Computed values

orthorhombic HfWTi2O8 (Cmmm), [100] axis strained by -3%, remaining dimensions unchanged
functional: HSEsol
theoretical band gap: 0.0 eV

rhombohedral TiRu (R-3m)
functional: PW91
theoretical band gap: 0.0 eV
lab value: TiRu (B2, Pm-3m): band gap = 0 eV (a metal, no gap)

tetragonal MnSe (I-4m2)
functional: WC
theoretical band gap: 1.2 eV
lab value: MnSe (NaCl type, Fm-3m): band gap = 2.5 eV

trigonal ordered Mg0.25Zn0.75O (P3m1), (0001) in-plane biaxial strain of +1%
functional: DFT (LDA)
theoretical band gap: 1.2 eV
lab value: Mg0.25Zn0.75O (alloy, wurtzite, P63mc): band gap = 3.8 eV (film, 300 K, optical absorption)

tetragonal Lu2AgGa (P4/mmm), at 6 GPa
functional: PW91
theoretical band gap: 0.0 eV

CuPt-ordered Ga0.5Al0.5As, ε_biax = +2% in the (0001) plane, all other strains zero
functional: DFT-r2SCAN
theoretical band gap: 0.7 eV

tetragonal Mg2Cd3Sn3O8 (P4mm)
functional: HSE03
theoretical band gap: 0.0 eV

HgPbO3 (R32), on the lattice of HgGeO3
functional: DFT-r2SCAN
theoretical band gap: 0.0 eV

rhombohedral MnSiO3 (R-3), fixed MnGeO3 cell
functional: DFT-HSE06
theoretical band gap: 4.6 eV

monoclinic LiFeP2O7 (P2_1)
functional: DFT-PBE
remark: not the ground state; doubtful
theoretical band gap: 1.0 eV
lab value: optical gap = 2.58 eV (single crystal, absorption edge in optical transmission)

tetragonal ordered Ba0.5Sr0.5Hf0.5Zr0.5O3 (P4/nmm)
functional: HSE06@PBE
theoretical band gap: 5.3 eV

WSSe, atomically thin sheet, -2.4% in-plane biaxial strain
functional: DFT-PBE
theoretical band gap: 1.7 eV

cubic perovskite AlLaO3, [110] axis strained by +3%, remaining dimensions unchanged
functional: PBE0@PBE
theoretical band gap: 5.6 eV
lab value: unstrained AlLaO3 (amorphous): band gap = 5.6 eV

rhombohedral Ti2Si3C5 (R3m)
functional: DFT-PBE
theoretical band gap: 1.0 eV

tetragonal ordered Ba0.5Sr0.5HfO3 (P4/mmm), (001) in-plane biaxial strain of -1.5%
functional: HSE06@PBE
theoretical band gap: 5.4 eV

rhombohedral BiRuFe2O6 (R3), ε_biax = +3% in the (0001) plane, all other strains zero
functional: DFT-PBEsol
theoretical band gap: 0.0 eV

Nb2WCN2 (P3m1), +1.6% uniaxial strain along [0001]
functional: DFT-PBEsol
theoretical band gap: 0.0 eV

tetragonal MgSnO2 (P4mm), at 4 GPa
functional: PBE+D3(BJ)
theoretical band gap: 1.6 eV

HgZn3Te4 (P3m1)
functional: PBE0@PBE
theoretical band gap: 1.8 eV

TiNbCl6 (Fm-3m), at 1 GPa
functional: DFT-PBEsol
theoretical band gap: 0.0 eV

orthorhombic NaSi2N3 (Cmc2_1)
functional: GW (G0W0 from PBE)
theoretical band gap: 6.1 eV

2H-MoTe2, at 1 GPa
functional: LDA (VWN)
theoretical band gap: 0.6 eV
lab value: MoTe2 (2H, P63/mmc) at ambient pressure: band gap = 1.0 eV (indirect, bulk)

tetragonal ordered Ga0.6Al0.4N (I-4m2), [100] axis strained by +2%, remaining dimensions unchanged
functional: mBJ
theoretical band gap: 3.2 eV
lab value: Ga0.6Al0.4N (alloy, wurtzite, P63mc): band gap = 4.22 eV (film, 295 K, optical transmission)

alpha-CsPbI3, at 2 GPa
functional: DFT (LDA)
theoretical band gap: 0.9 eV